Q: What does r2SCAN give for W₂NbTa₃C₃ (P3m1) (P3m1 configuration, 12% heteroatomic pairs)?
A: The density of states within about 0.4 eV of the Fermi level is 0.329 states/eV per atom and the energy relative to the P3m1 order with 0% unlike pairs is -7.630 meV/atom.

Task: estimate the PBEsol result for a sheet of CuCl₂.
Answer: electron affinity 6.35 eV

Q: What does r2SCAN give for Cd₂Pb₃S₅ (R3̄m)?
A: The energy of formation is -0.68 eV/atom.

Q: What does r2SCAN+SOC give for AlPd₂Ge (P2₁/c) (in the Pd₂AlSn lattice)?
A: The density of states within about 0.4 eV of the Fermi level is 0.304 states/eV per atom.

Task: estimate the AM05 result for NiAs-type SnIr (under biaxial strain of +1.5% in the (112̄0) plane, other dimensions fixed).
Answer: density of states within about 0.2 eV of the Fermi level 0.408 states/eV per atom and mean Fermi velocity 7.501 10⁵ m/s

Q: What does PET-MAD-S 1.6 (machine-learned potential) give for In₃NaAs₂Se₂ (P4̄m2)?
A: The lowest optical phonon at the zone centre (negative if imaginary) is 35.79 cm⁻¹.

Task: estimate the r2SCAN result for Al₂Ir₂Fe₂MnTi (P4̄m2) (P4̄m2 configuration, 100% heteroatomic pairs) (remark: doubtful: the cells may be in different spin or electronic states, so their differences needn't come from the stated change).
Answer: net moment 0.67 μB/atom

Task: estimate the r2SCAN result for In3PAsSb (Pm) (-2.4% uniaxial strain along [100]) (remark: doubtful).
Answer: extinction coefficient at 589 nm 0.985

Task: estimate the HSE06 result for AgRbC₂ (P4₂/mmc).
Answer: calculated smallest direct gap 3.547 eV

Experimentally, BI3 (P63/m) has a = 7, c = 7.46 Å (hexagonal, powder, Debye-Scherrer X-ray diffraction) and a density of 3.96 g/cm³ (298 K).
Task: estimate the HSE06+D3 result for BI3 (P63/m).
Answer: lattice constant a 7.241 Å, density 3.719 g/cm³, mean distance to the nearest neighbour 2.112 Å, shortest distance from I to its first shell of neighbours 2.112 Å and longest distance from I to its first shell of neighbours 2.112 Å

Q: What does vdW-DF2 give for Zn₆NPBi₂ (Fm3̄m) (remark: doubtful)?
A: The density of states within about 0.2 eV of the Fermi level is 0.688 states/eV per atom.

Task: estimate the MACE-MPA-0 (machine-learned potential) result for Pd₈W (I4/mmm) (in the WRu₈ lattice).
Answer: elastic constant C44 136.7 GPa, Poisson's ratio (Hill average) 0.348, longitudinal speed of sound in a polycrystal 5.466 km/s, transverse speed of sound in a polycrystal 2.639 km/s and elastic Debye temperature 364.0 K

Q: What does r2SCAN+rVV10 give for CrZr₃Se₈ (P3̄m1)?
A: The net moment is 0.22 μB/atom.

Task: estimate the r2SCAN result for a sheet of CdBr₂ (+2% in-plane uniaxial strain perpendicular to the shortest lattice vector) (remark: without LO-TO splitting).
Answer: top optical phonon 178 cm-1

Q: What does RS-DDH give for TaNa₂CsSe₃O (Cm) (at a pressure of 1 GPa)?
A: The calculated band gap is 4.22 eV.

Q: What does SCAN give for AlPt₈ (I4/mmm) (-2% uniaxial deformation along [001])?
A: The calculated band gap is 0.00 eV.

Measurements on Pb3GeO5 (P21) find a volume of 16.69 Å³/atom (diffraction).
Q: What does HSE06 give for Pb3GeO5 (P-43m)?
A: The volume is 17.1 Å³/atom.

Task: estimate the PBEsol result for Cu2HgSiSTe3 (Cm).
Answer: bulk modulus 59 GPa

In the lab, C5H10N2O7P2 (P-1) shows a volume of 9.14 Å³/atom (298 K, diffraction).
Q: What does rVV10 give for C₅H₁₀N₂O₇P₂ (P1̄)?
A: The volume is 9.1 Å³/atom.

Q: What does r2SCAN+D3(BJ)+SOC give for LaLi₂SbTe₃S (Pm)?
A: The hole mass (harmonic mean over directions) is 0.324 m_e.

Q: What does r2SCAN give for Si2CGe (Cm) (+0.75% biaxial strain in the (001) plane)?
A: The volume is 15.3 Å³/atom.

Task: estimate the r2SCAN result for InPd₆V (P4/mmm).
Answer: density of states within about 0.2 eV of the Fermi level 0.618 states/eV per atom, spin polarisation near the Fermi level 37.88 %, shear modulus (Hill average) 65.04 GPa, Young's modulus (Hill average) 173.1 GPa, elastic constant C11 226.4 GPa and elastic constant C12 150.6 GPa

Q: What does HSE06 give for MnMoTe₄ (P3̄m1)?
A: The calculated band gap is 0.00 eV.

Q: What does r2SCAN give for Zn₁₇Y₂ (R3̄m)?
A: The density of states within about 0.4 eV of the Fermi level is 0.222 states/eV per atom.

Q: What does optB86b-vdW give for Ni₅Fe₂Cr (I4/mmm) (-1% equibiaxial strain in (001)) (remark: doubtful)?
A: The net moment is 0.63 μB/atom.

Task: estimate the Stillinger-Weber (force field) result for Hg₅SSeTe₃ (R3m) (+1.6% equibiaxial strain in (0001)).
Answer: energy relative to the unstrained cell 3.768 meV/atom and mean in-plane stress, positive in tension 1.222 GPa

Q: What does MS-PBEl give for Co₃As (Pm3̄n)?
A: The energy of formation is 0.02 eV/atom.

Task: estimate the HSE06 result for Mo₂Ta₃Nb₄ (P3̄m1).
Answer: energy of formation -0.04 eV/atom

Q: What does r2SCAN give for AlCaF₅ (Immm) (in the CaCoF₅ lattice)?
A: The mean distance to the nearest neighbour is 1.889 Å and the mean distance from the Al site to its 6 nearest neighbours is 1.848 Å.

Task: estimate the TPSSh result for CuNCO (P2₁/m) (-1.5% equibiaxial strain in (001)).
Answer: calculated smallest direct gap 3.888 eV

Task: estimate the PBEsol result for Fe2MnNi (Fm-3m).
Answer: net moment 1.68 μB/atom

Q: What does r2SCAN give for Zn₆S₅Se (R3m)?
A: The energy of formation is -0.95 eV/atom.